Computed values

MS2 gives an isolated sheet of ordered BiBr0.5Cl2.5 (remark: doubtful) an ionization energy of 7.7 eV.

Experiment gives the (111) surface of Cu2O (Pn-3m) an ionisation energy of 5.78 eV ((111) face, 90 K, 6 eV laser photoemission). HSE03 predicts that the (111) surface of Cu2O (Pn-3m) (5.0 Å film) has an ionization energy of 6.0 eV.

PBE+D3(BJ) predicts that an isolated sheet of HfSn2S6 (C2/m) (2 layers) has an ionization energy of 6.6 eV.

PBE gives the (11-20) surface plane of CsKPtCl3Br3 (R3m) (15.0 Å film) an ionization energy of 6.6 eV.